Calculated properties

Compound	Space group	Case	expt.	Functional	Remark	Calculated band gap Eg [eV]
SrCu2Te2	Fmmm	-	-	revTPSS	-	0.43
SnCuLa3Se7	P63, No. 173	-	-	DD-RSH-CAM	-	2.52
Rb2TiBr4Cl2	I4/mmm	-	-	r2SCAN+rVV10	-	1.65
Fr2SbIBr4	I4mm, No. 107	-	-	DD-r2SCANH	-	4.44
GaRh2Mn	Fm-3m, No. 225	uniaxially strained by +1.5% along [001], zero transverse strain	-	DFT-PBEsol	-	0.00
TlIrZrMg	F-43m, No. 216	keeping the MgZrIrAl lattice	-	DD-RSH-CAM	-	0.99
Ga6N2P2SbAs	P1	-	-	HSE12s	-	0.00
Sn7GeAs8Se8	P2, No. 3	-	-	HSE06+D3(BJ)	-	1.96
Al2In2N3As	C2, No. 5	-	-	evGW@r2SCAN	-	0.86
CdMgSe2	P4/mmm, No. 123	-	-	HSEsol	-	0.25
PdSr2O4	Cmmm, No. 65	-	-	AM05	-	0.61
LaGa2Ge2	P-3m1	-	-	DFT (LDA)	-	0.00
SnGe3	Pmn21, No. 31	-	-	DFT-PBEsol	-	0.00
D019 WCo3	P63/mmc	-3% biaxial strain in the (0001) plane	-	PBEsol+DMFT	-	0.00
Pd6NbMg	P4/mmm, No. 123	-	-	hybrid DFT (HSE06)	-	0.00
HgGa4P4Se	R3m	+0.75% biaxial strain in the (0001) plane	-	r2SCAN+D3(BJ)	-	1.27
rock-salt BaO	Fm-3m, No. 225	-	band gap = 4.2 eV (single crystal)	hybrid DFT (HSE06)	-	3.36
FeNbSb half-Heusler	-	-2% isotropic strain within the (001) plane	unstrained FeNbSb (F-43m): band gap = 0.51 eV (at an unstated temperature, from high-temperature transport measurements)	M11	-	5.84
NbTa2TiC2	Pm, No. 6	-	-	DFT (r2SCAN)	-	0.00
Al3GaAsSb3	Amm2, No. 38	under 1 GPa pressure	-	hybrid DFT (HSE06)	-	0.55
TlCaSbBr2Cl4	C2, No. 5	+1.5% [001] uniaxial strain	-	hybrid DFT (HSE06)	-	3.67
La2GaFeO6	R-3	-	-	hybrid DFT (HSE06)	not the ground state	3.41
cubic Na3Sb	Fm-3m	-	Na3Sb (hexagonal, Na3As type, P63/mmc): band gap = 1.1 eV (n-type)	DFT-PBEsol	-	0.51
Zr2Hf2GeSi	C2, No. 5	-	-	DFT (r2SCAN)	-	0.00